Computed values

CuAlCr4S8 (space group F-43m), +0.75% biaxial strain in the (001) plane by CHGNet 0.3.0 (machine-learned potential) → volume 17.7 Å³/atom
cubic Laves phase YIr₂, +0.5% biaxial strain in the (001) plane by PBEsol → volume 17.6 Å³/atom; vs experimental value: unstrained YIr2 (Fd-3m): volume = 17.75 Å³/atom (diffraction)
wurtzite-derived zinc silicon nitride, +0.5% biaxial strain in the (001) plane by PBEsol+D3 → volume 10.3 Å³/atom
α-gallium sesquioxide, -1% biaxial strain in the (11-20) plane by PET-OMat-S (machine-learned potential) → volume 10.0 Å³/atom; vs experimental value: unstrained Ga2O3 (C2/m): volume = 10.44 Å³/atom (273 K, diffraction)
yttrium indium scandium nitride (YInSc₅N₇) (space group Cm), -1% biaxial strain in the (001) plane by PBEsol → volume 11.6 Å³/atom
intermetallic TiPtAl₂ (space group Fm3̄m), -1% uniaxial strain along [110] by PBE → volume 15.2 Å³/atom
chromium(III) phosphide (space group P6₃/mmc) by PBEsol → volume 11.9 Å³/atom; vs experimental value: CrP (Pnma): volume = 12.47 Å³/atom (diffraction)
diamond-cubic Ge (space group Fd-3m) by WC → volume 23.0 Å³/atom; vs experimental value: volume = 22.63 Å³/atom (298 K, diffraction)
SnGe₄Si (space group P3m1) by PBE → volume 25.3 Å³/atom
Si₂CGe (space group P3m1), +1% biaxial strain in the (0001) plane by PET-OMat-S (machine-learned potential) → volume 15.6 Å³/atom
Ga₃P₂N (space group Cmc2₁), +0.8% uniaxial strain along [001] by PBEsol → volume 16.7 Å³/atom
B2 TiPd by r2SCAN → volume 15.7 Å³/atom; vs experimental value: volume = 16.08 Å³/atom (diffraction)
intermetallic Ag₂Cu₃NiSn₂ (space group Pm), +3% biaxial strain in the (100) plane by PBE → volume 16.2 Å³/atom
Sc₃Si₂N₃O₄ (space group I4̄m2), at 5 GPa by PBEsol → volume 9.2 Å³/atom
K2AuInI6 (space group P4/mmm), at 2 GPa by SevenNet-0 (machine-learned potential) → volume 38.9 Å³/atom
TiWCu6 (space group Pmm2) by AM05 → volume 12.3 Å³/atom
Ag (space group Fm-3m) by LDA → volume 16.3 Å³/atom; vs experimental value: volume = 17.05 Å³/atom (293 K, diffraction)
LaScSi₂O₇ (space group C2), at 8 GPa by SevenNet-0 (machine-learned potential) → volume 12.3 Å³/atom
MgCd₅S₃Se₃ (space group P3m1), -0.5% biaxial strain in the (0001) plane by PET-OMAD-S (machine-learned potential) → volume 25.9 Å³/atom
intermetallic IrCoAl₂ (space group P4/mmm), +0.8% uniaxial strain along [100] by CHGNet 0.3.0 (machine-learned potential) → volume 12.7 Å³/atom
Zn₃PBi (space group Pmm2), +1.6% biaxial strain in the (001) plane by WC → volume 22.0 Å³/atom
gallium aluminum nitride (Ga₃AlN₄) (space group Amm2), -1% uniaxial strain along [010] by r2SCAN → volume 11.1 Å³/atom
GeSi₅N₈ (space group Pm), -3.6% biaxial strain in the (100) plane by r2SCAN → volume 10.2 Å³/atom
inverse perovskite Ba3PbO (space group Pm-3m) by RPBE → volume 35.3 Å³/atom; vs experimental value: volume = 32.54 Å³/atom (diffraction)
Sn₄PbS₃Te₂ (space group R3m) by r2SCAN → volume 28.3 Å³/atom
intermetallic W₃Mo₂ (space group C2/m), -2% biaxial strain in the (010) plane by EAM (force field) → volume 15.5 Å³/atom
scandium indium aluminum nitride (Sc₃In₂Al₃N₈) (space group Cm), +0.75% biaxial strain in the (010) plane by PBE → volume 11.0 Å³/atom
Zr₄CAs₄ (space group I4/mmm), +1.5% biaxial strain in the (001) plane by PBEsol → volume 26.0 Å³/atom
intermetallic Au₇Cu₃ (space group C2), -1.5% biaxial strain in the (100) plane by EAM (force field) → volume 14.8 Å³/atom
platinum disulphide (space group P3̄m1), -0.8% uniaxial strain along [1-100] by LDA → volume 16.3 Å³/atom; vs experimental value: unstrained PtS2 (P-3m1): volume = 18.26 Å³/atom (diffraction)
GaAl₂As₂Sb (space group P3m1) by LDA → volume 24.4 Å³/atom
Ga₄SbAs₂P (space group P4̄2m) by PBE → volume 24.5 Å³/atom